DFT results

According to WC, Al₂MoTi₃ (No. 123) (pressure: 8 GPa) has a volume of 15.0 Å3/atom.
According to SevenNet-0 (machine-learned potential), In (No. 71) (remark: doubtful: it relaxed to a cell whose proportions differ from the given one's by over 8%) has a volume of 27.7 Å3/atom. Experimentally, In (I4/mmm) has a volume of 26.14 Å³/atom (diffraction).
According to MACE-MPA-0 (machine-learned potential), CuInO₆Sn₂ (No. 146) (-2% strain applied along the [112̄0] axis) has an E_strain of 2.636 meV atom⁻¹ and a uniaxial normal stress (compression negative) of -3.254 GPa.
At the PET-MAD-S 1.6 (machine-learned potential) level, AuBr₆CuK₂ (No. 139) (remark: without LO-TO splitting) shows an ω_max(Γ) of 299 1/cm.
According to SevenNet-l3i5 (machine-learned potential), In2Te (Cmcm) (at 4 GPa) has a volume of 28.1 Å3/atom.
According to DFT-PBEsol, Mn2FeCo4Ni5 (Pmm2) (+3% biaxial strain in the (001) plane) has a N(E) within ~0.4 eV of EF of 1.258 states/eV per atom, an electron spin polarization in an energy window around EF of -0.64 %, a largest local magnetic moment (spin contribution) of 2.850 Bohr magnetons and a mean biaxial stress (tension positive) of 6.010 GPa.
According to hybrid DFT (HSE06), MgZn2SSe2 (Imm2) has a volume of 23.0 Å3/atom.
At the DFT (r2SCAN) level, AlFe (No. 166) (remark: not the ground state) shows a magnetic moment of 1.21 μB per atom.
According to DFT-PBEsol, cubic perovskite FeO₃Sr (parallel magnetic moments) has a largest local magnetic moment (spin contribution) of 2.665 Bohr magnetons, a N(E) within ~0.4 eV of EF of 0.250 states/eV per atom and an electron spin polarization in an energy window around EF of -35.52 %. Experiment gives FeO3Sr (cubic perovskite, Pm-3m) an ordered moment of 2.7 μB (for Fe, spiral order, near-stoichiometric oxygen).
At the DFT (r2SCAN) level, Mg2HfPb (P4/mmm) (+6.75% shear strain between [100] and [001]) shows a N(E) within ~0.2 eV of EF of 0.419 states/eV per atom, a ⟨vF⟩ of 6.200 10⁵ m/s, an E_strain of 15.37 meV atom⁻¹ and a σ_shear of 3.393 GPa.
According to DFT-PBEsol, MoSe₆Zr₃ (No. 148) has a N(E) within ~0.2 eV of EF of 0.502 states/eV per atom, an electron spin polarization in an energy window around EF of -11.40 % and a largest local magnetic moment (spin contribution) of 0.878 Bohr magnetons.
At the revTPSS level, GeSe₃Zn (No. 148) (remark: doubtful: it includes the strain energy of another functional's geometry) shows a formation energy of -0.26 eV per atom.
According to DFT (r2SCAN), IrGe (Pnma) has a d_max from Ge to its first coordination shell of 2.599 Å.
According to hybrid DFT (HSE06), Sn2SSeTe2 (P1) has a calculated electronic band gap of 1.06 eV.
At the DFT (r2SCAN) level, AlAuSeTe (No. 99) (pressure: 4 GPa) shows a volume change of -4.699 %.
According to DFT-PBEsol, MnPd₃ (No. 194) (remark: doubtful) has an electron spin polarization in an energy window around EF of -7.20 %.